| compound | symmetry | case | functional | remark | volume [Å³ per atom] | expt. |
|---|---|---|---|---|---|---|
| NbTaTi2C4 | P4mm | - | OFR2 | - | 10.7 | - |
| ilmenite-type zinc metasilicate | R-3 | - | HSE06 | - | 9.0 | ZnSiO3 (C2/c): volume 11.05 Å³/atom (diffraction) |
| Lu3Zr2N4 | P-3m1 | - | PET-OMAD-S (machine-learned potential) | - | 13.9 | - |
| MgPdNiIn | F-43m | - | SOGGA11 | - | 16.7 | - |
| Ga3In2Sb2As3 | Imm2 | - | LDA | - | 26.6 | - |
| Ba2Au2SnSbGe4 | Amm2 | - | r2SCAN | - | 25.0 | - |
| Y2CuAgSn | Amm2 | at 2 GPa | PET-OMAD-S (machine-learned potential) | - | 21.0 | - |
| gallia | Pnma | - | SevenNet-0+D3(BJ) (machine-learned potential) | doubtful: the cells may differ in a second way, such as a distortion that only some of them made, so their differences needn't come from the stated change | 11.5 | Ga2O3 (C2/m): volume 10.44 Å³/atom (273 K, diffraction) |
| GaZn2YMg | I-4m2 | - | PET-OMat-S (machine-learned potential) | - | 19.6 | - |
| Mg2GeO4 | Imma | at 16 GPa | r2SCAN+SOC | - | 9.4 | Mg2GeO4 (Fd-3m) at ambient pressure: volume 10.01 Å³/atom (diffraction) |
| InCsBr2 | R-3m | +2.25% (0001) biaxial strain | r2SCAN | - | 42.7 | - |
| Co2Si | P-62m | - | r2SCAN | - | 11.1 | Co2Si (Pnma): volume 10.89 Å³/atom (diffraction) |
| tetradymite-type Bi2Te2Se | R-3m | - | optB86b-vdW | - | 32.7 | - |
| SnInMg2Sr | I4mm | - | optB88-vdW | - | 28.4 | - |
| silicon | C2/m | -1% [100] uniaxial strain | PBEsol | - | 20.7 | unstrained Si (Fd-3m): volume 20.02 Å³/atom (298 K, diffraction) |
| ZnCaRb2F6 | Fm-3m | - | SevenNet-l3i5+D3(BJ) (machine-learned potential) | - | 16.0 | - |